1. CuCPS (R3m): AM05 volume 19.3 A^3/atom
2. ordered Mg₀.₅Hg₀.₅Te (Amm2): SevenNet-0 (machine-learned potential) volume 35.7 A^3/atom
3. Pb5Sn2Se2Te5 (R3m), at 2 GPa: r2SCAN volume 31.3 A^3/atom
4. Zn₂CdTe₃ (Cmc2₁): Stillinger-Weber (force field) volume 30.1 A^3/atom
5. Ta₅WMn₄ (P4/mmm): SevenNet-l3i5 (machine-learned potential) volume 15.1 A^3/atom
6. Zr₂Te (Cmcm), +3% (010) biaxial strain: PBEsol volume 22.3 A^3/atom
7. CoPt₃Ni₂Si₃ (Imm2), +1% strain applied along the [001] axis: PBEsol volume 13.2 A^3/atom
8. GaBr₂I (P6₃/mmc): r2SCAN (remark: doubtful: it relaxed to a cell whose proportions differ from the given one's by over 8%) volume 40.6 A^3/atom
9. ordered Hf₀.₂₅Zr₀.₇₅P (P-6m2), P-6m2 site ordering, fraction of unlike pairs = 20%: r2SCAN volume 18.5 A^3/atom
10. SrCaTe4 (P4/nbm), +0.8% uniaxial strain along [110]: PET-OMat-S (machine-learned potential) volume 33.8 A^3/atom
11. FePt₆In (P4/mmm): LDA volume 14.8 A^3/atom
12. InF3 (R-3c), -2% biaxial strain in the (0001) plane: PBEsol (remark: doubtful: the pseudopotential, basis or grid may have caused an error) volume 14.5 A^3/atom [lab value: unstrained InF3 (R-3c): volume = 15.19 Å³/atom (diffraction)]
13. Ta₂Nb₇ (C2/m): r²SCAN+rVV10 volume 17.9 A^3/atom
14. Ba₃SrTa₂O₉ (P6₃/m): PBEsol volume 16.3 A^3/atom [lab value: volume = 16.35 Å³/atom (diffraction)]
15. HfNbCSi (P-3m1): PET-OMAD-S (machine-learned potential) volume 14.5 A^3/atom
16. Ba₂InSbP (P2₁/m): PBEsol volume 34.5 A^3/atom
17. Ca₂LaInS₄ (P2/m): r2SCAN volume 25.6 A^3/atom
18. EuMg2Ag4 (I4/mmm): PBEsol volume 20.0 A^3/atom
19. Ca3Ga2O6 (I4/mmm): LDA volume 11.9 A^3/atom
20. TiCr₂S₆ (C2/m), +1.5% strain applied along the [010] axis: rVV10 volume 18.4 A^3/atom
21. Mg2SiO4 (P-3m1), -2.4% biaxial strain in the (0001) plane: PET-MAD-S 1.6 (machine-learned potential) volume 10.0 A^3/atom [lab value: unstrained Mg2SiO4 (Pnma): volume = 10.34 Å³/atom (diffraction)]
22. SnZnSe₂ (P3m1), external pressure of 6 GPa: vdW-DF2 volume 26.7 A^3/atom
23. Bi₂Te₃ (bismuth(III) telluride) (R-3m): MS-B86bl volume 32.8 A^3/atom [lab value: volume = 33.95 Å³/atom (diffraction)]
24. CaHfN₂O₈ (P-3): HSE06 volume 11.0 A^3/atom
25. In₃Ga₃AsN₅ (Pm): PBEsol volume 15.5 A^3/atom
26. Ca₂GeF₈ (C2/m): PBEsol volume 12.9 A^3/atom
27. AlGaSSe₂ (Cc): PBEsol volume 23.6 A^3/atom
28. SrZn3Ga (I4mm), +0.75% biaxial strain in the (110) plane: PBEsol volume 19.7 A^3/atom
29. Ba₅Hf₄O₁₃ (I4/mmm), +2% strain applied along the [001] axis: PBEsol volume 15.1 A^3/atom
30. Ru₆Ag₆CuNi₃ (Fmm2): PBEsol volume 13.9 A^3/atom
31. SnSbTe₃ (R-3): rev-vdW-DF2 volume 34.4 A^3/atom
32. Sr₄AuZn₃ (Pmm2), -2% (001) biaxial strain: HSE06 volume 31.5 A^3/atom